With r2SCAN, we obtain for Cs2AuCdI (P4/nmm) (at 8 GPa) a volume of 31 Å³/atom.
With HSE06, we obtain for Al3InSb4 (P3m1) a volume of 31 Å³/atom.
With PBEsol, we obtain for Zn4SeS2Te (I-4) (+1% biaxial strain in the (100) plane) a volume of 22 Å³/atom.
Calculations on AcHO (R-3m) with AM05 yield a volume of 17 Å³/atom.
With HSE06, we obtain for hexagonal molybdenum phosphide ((11-20) biaxial strain, ε = -2%) a volume of 14 Å³/atom. In experiments on unstrained MoP (P-6m2), the volume is 14.35 Å³/atom (diffraction).
Calculations on GaLaPd2 (R-3m) with HISS yield a volume of 21 Å³/atom.
Calculations on HSbSr2 (P4/nmm) with WC yield a volume of 26 Å³/atom.
With r²SCAN+D3(BJ)-ATM, we obtain for AsBiOSr4 (I4mm) a volume of 29 Å³/atom.
With MACE-MPA-0 (machine-learned potential), we obtain for InN7Sc6 (Immm) a volume of 12 Å³/atom.
Calculations on AsCs4I (R-3m) with r2SCAN yield a volume of 59 Å³/atom.
With PBEsol, we obtain for AlZr5 (Cmmm) a volume of 21 Å³/atom.
Calculations on Cd3Pt2 (P-3m1) with HSE03 yield a volume of 20 Å³/atom.
Calculations on Co2Mg3Nb3 (P-62m) with PBEsol yield a volume of 16 Å³/atom.
Calculations on Cs2H6IrK (Fm-3m) with HSE06 yield a volume of 17 Å³/atom.
Calculations on AuPt2RhZn2 (I4/mmm) with HISS (remark: doubtful: it relaxed to a cell whose proportions differ from the given one's by over 8%) yield a volume of 15 Å³/atom.
Calculations on MoB (I41/amd) (-0.8% biaxial strain in the (100) plane) with HSE06 yield a volume of 10 Å³/atom. Measurements on unstrained MoB (I41/amd) find a volume of 10.23 Å³/atom (diffraction).
With r2SCAN, we obtain for Y4O (Pm-3m) a volume of 24 Å³/atom.
With PBEsol, we obtain for Pb3Te5Zn2 (C2/m) a volume of 29 Å³/atom.
With MACE-MPA-0 (machine-learned potential), we obtain for InLaLu2 (P4/mmm) a volume of 30 Å³/atom.
Calculations on Cd3N2 (cadmium nitride) (P63/mmc) with PBEsol+D3(BJ) yield a volume of 16 Å³/atom.
Calculations on Ag3Al2GaLi3Sc3 (Imm2) ((001) biaxial strain, ε = +1%) with PET-MAD-S 1.6 (machine-learned potential) yield a volume of 17 Å³/atom.
With PBEsol+D3(BJ), we obtain for KAg2PS4 (I-42m) a volume of 21 Å³/atom. Experiment gives KAg2PS4 (I-42m) a volume of 22.56 Å³/atom (diffraction).
Calculations on B1 chromium monocarbide with r2SCAN yield a volume of 9 Å³/atom.
With HISS, we obtain for AsBi2In4P (I-4) a volume of 31 Å³/atom.
Calculations on As5BGa2In2 (I-4m2) with r2SCAN yield a volume of 23 Å³/atom.
With B1WC, we obtain for Mn2O6SnZn (R3) a volume of 11 Å³/atom.
With r²SCAN+rVV10, we obtain for Au2CoS4Sn (I-42m) a volume of 21 Å³/atom.
Calculations on Sc6AlN7 (Immm) with PBEsol yield a volume of 11 Å³/atom.
With r²SCAN+D3(BJ), we obtain for ZrW2O8 (zirconium tungstate) (P-3m1) a volume of 16 Å³/atom. When ZrW2O8 (P213) is measured, the volume is 17.44 Å³/atom (diffraction).
With rev-vdW-DF2, we obtain for Fe6MoSi4W (I4/mmm) a volume of 11 Å³/atom.
Calculations on Al5Si (Cmmm) with PBEsol yield a volume of 16 Å³/atom.
With HSEsol+SOC, we obtain for Ge4SiSn7 (P3m1) a volume of 29 Å³/atom.